hybrid DFT (HSE06) gives As1 I1 Zn2 (I-42d) a calculated smallest direct band-gap energy Eg,dir of 2.24 eV and a calculated Eg (with SOC) of 2.04 eV.
Experimentally, RbCuHfS3 (Cmcm) has a band gap of 1.7 eV (powder, diffuse reflectance). hybrid DFT (HSE06) gives RbCuHfS3 (Cmcm) a calculated smallest direct band-gap energy Eg,dir of 1.67 eV.
DFT (r2SCAN) gives Ce1 Hf2 N4 (Pnma) a calculated smallest direct band-gap energy Eg,dir of 0.36 eV.
hybrid DFT (HSE06) predicts that In3 P1 S3 (Pmn2_1) has a calculated smallest direct band-gap energy Eg,dir of 1.78 eV.
hybrid DFT (HSE06) predicts that Hf1 N2 Ra1 (Cmce) has a calculated smallest direct band-gap energy Eg,dir of 1.79 eV and a calculated Eg (with SOC) of 1.75 eV.
r2SCANh predicts that Cu3 Nd3 Sb4 (I-43d) (remark: 4f levels left out) has a calculated smallest direct band-gap energy Eg,dir of 0.69 eV.
hybrid DFT (HSE06) gives Nb1 O5 Ta1 (Pnma) a calculated smallest direct band-gap energy Eg,dir of 4.01 eV and a calculated Eg (with SOC) of 3.75 eV.
hybrid DFT (HSE06) predicts that Gd3 O7 Ru1 (Cmcm) has a calculated smallest direct band-gap energy Eg,dir of 2.42 eV and a calculated Eg (with SOC) of 2.12 eV.
hybrid DFT (HSE06) predicts that Ga1 O3 Sc1 (Pnma) has a calculated smallest direct band-gap energy Eg,dir of 5.40 eV.
HSEsol predicts that lanthanum yttriate (R3c) has a calculated smallest direct band-gap energy Eg,dir of 5.98 eV, a density ρ of 5.99 g/cm^3 and an energy above the lowest-energy combination of other phases of 34 meV/atom.
hybrid DFT (HSE06) gives chalcopyrite lithium aluminum ditelluride a calculated smallest direct band-gap energy Eg,dir of 3.08 eV and a calculated Eg (with SOC) of 2.84 eV.
hybrid DFT (HSE06) gives Si5C5H2 (P3m1) a calculated smallest direct band-gap energy Eg,dir of 4.26 eV.
hybrid DFT (HSE06) gives LiGdMgN2 (P2/m) a calculated smallest direct band-gap energy Eg,dir of 2.37 eV and a calculated Eg (with SOC) of 2.16 eV.
hybrid DFT (HSE06) gives wurtsalt ZnZrN2 a calculated smallest direct band-gap energy Eg,dir of 3.96 eV, a calculated Eg (with SOC) of 3.23 eV, a density ρ of 6.26 g/cm^3 and an energy above the lowest-energy combination of other phases of -38 meV/atom.
hybrid DFT (HSE06) gives Al1 Fe1 N2 (P3m1) a calculated smallest direct band-gap energy Eg,dir of 2.87 eV.
hybrid DFT (HSE06) gives As6 Ba10 O26 (P-3) a calculated smallest direct band-gap energy Eg,dir of 4.05 eV.
hybrid DFT (HSE06) predicts that NaAcS2 (R-3m) has a calculated smallest direct band-gap energy Eg,dir of 4.01 eV and a calculated Eg (with SOC) of 3.65 eV.
hybrid DFT (HSE06) predicts that yttrium sesquitelluride (C2/m) has a calculated smallest direct band-gap energy Eg,dir of 1.82 eV and a calculated Eg (with SOC) of 1.02 eV.
hybrid DFT (HSE06) predicts that O1 P2 Sr3 (P4/mbm) has a calculated smallest direct band-gap energy Eg,dir of 1.86 eV and a calculated Eg (with SOC) of 1.09 eV.
hybrid DFT (HSE06) predicts that Ba1 Ge3 Hf1 O9 (P321) has a calculated smallest direct band-gap energy Eg,dir of 3.77 eV and a calculated Eg (with SOC) of 3.71 eV.
hybrid DFT (HSE06) predicts that ordered BaGe2.5Si1.5O9 (P-6) has a calculated smallest direct band-gap energy Eg,dir of 5.48 eV.
hybrid DFT (HSE06) predicts that strontium sulphate (I4_1/a) has a calculated smallest direct band-gap energy Eg,dir of 8.17 eV.
B3LYP gives Ba4 O7 W1 (P2_1) a calculated smallest direct band-gap energy Eg,dir of 4.58 eV, a density ρ of 6.27 g/cm^3 and an energy above the lowest-energy combination of other phases of 24 meV/atom.
r2SCAN+rVV10 predicts that Cs2AgVTe4 (Fddd) has a calculated smallest direct band-gap energy Eg,dir of 1.11 eV.
hybrid DFT (HSE06) gives O4 Ta1 V1 (I4_1md) a calculated smallest direct band-gap energy Eg,dir of 2.79 eV and a calculated Eg (with SOC) of 2.75 eV.
hybrid DFT (HSE06) predicts that HoZnAsO (R-3m) (remark: 4f levels left out) has a calculated smallest direct band-gap energy Eg,dir of 1.37 eV and a calculated Eg (with SOC) of 1.18 eV.
As measured, As1 O1 Y1 Zn1 (P4/nmm) has a band gap of 1.9 eV (optical). hybrid DFT (HSE06) gives As1 O1 Y1 Zn1 (R-3m) a calculated smallest direct band-gap energy Eg,dir of 1.55 eV and a calculated Eg (with SOC) of 1.37 eV.
hybrid DFT (HSE06) predicts that Pb2TeO6 (P312) has a calculated smallest direct band-gap energy Eg,dir of 2.73 eV and a calculated Eg (with SOC) of 2.20 eV.
hybrid DFT (HSE06) predicts that Al1 Be2 Li1 S6 Zn2 (Pna2_1) has a calculated smallest direct band-gap energy Eg,dir of 4.69 eV.
In experiments on Mg2Sn (Fm-3m), the smallest direct gap is 1.2 eV. DFT (r2SCAN) gives antifluorite Mg2Sn (Fm-3m) a calculated smallest direct band-gap energy Eg,dir of 2.02 eV.
B3LYP gives Li3GeBO5 (P21/c) a calculated smallest direct band-gap energy Eg,dir of 6.96 eV, a calculated Eg (with SOC) of 6.85 eV and a density ρ of 3.34 g/cm^3.
In experiments on Mg2TiO4 (P4122), the density is 3.52 g/cm³ (tetragonal). hybrid DFT (HSE06) predicts that dimagnesium titanate (P4_122) has a calculated smallest direct band-gap energy Eg,dir of 5.31 eV, a density ρ of 3.57 g/cm^3 and an energy above the lowest-energy combination of other phases of -5 meV/atom.